Simulation summary

Formula; Space group; Case; Method; Result; lab value
FeNi6Pt; P4/mmm; under biaxial strain of -0.5% in the (110) plane; PBEsol; magnetic moment per atom 0.85 μB per atom; -
Na2Nb3S6Te; P-62m; -; PBEsol; formation energy -1.17 eV atom⁻¹; -
BrClIn2O2; Pmm2; shear strain of +2.25% between the [100] and [001] directions; LDA; "elastic strain energy 0.481 meV atom⁻¹; shear stress σs 0.343 GPa"; -
hexagonal close-packed aluminium; -; -; PET-OMAD-S (machine-learned potential); "C44 9.44 GPa; Poisson's ratio from the Hill-averaged bulk and shear moduli 0.384; polycrystalline longitudinal elastic wave velocity vl 6.156 km s⁻¹; polycrystalline transverse sound velocity 2.675 km s⁻¹; Debye temperature from elastic constants 354.9 K"; "Al (Fm-3m): longitudinal speed of sound = 6.35 km/s (commercial purity 1100-O), transverse speed of sound = 3111 m/s, or 3.111 km/s (isotropic, derived from tabulated elastic moduli), Debye temperature = 433 K (compiled low-temperature limit); Al (fcc, Fm-3m): Poisson's ratio = 0.33"
S4Se3Zn7; R3m; under biaxial strain of -0.75% in the (0001) plane; PBE; computed VBM–CBM gap 1.27 eV; -
Ca2NCl (calcium nitride chloride); R-3m; -2% strain applied along the [0001] axis; PBE+D3(BJ); V/N 18.4 Å³ per atom; -
ZrTiO4 (zirconium titanate); Cmmm; under biaxial strain of +0.5% in the (001) plane; PBEsol; V/N 11.6 Å³ per atom; -
Eu2HgIn; Fm-3m; -; PBE; "⟨vF⟩ 2.166 10⁵ m/s; highest spin magnetic moment among all atomic sites 6.567 Bohr magnetons"; -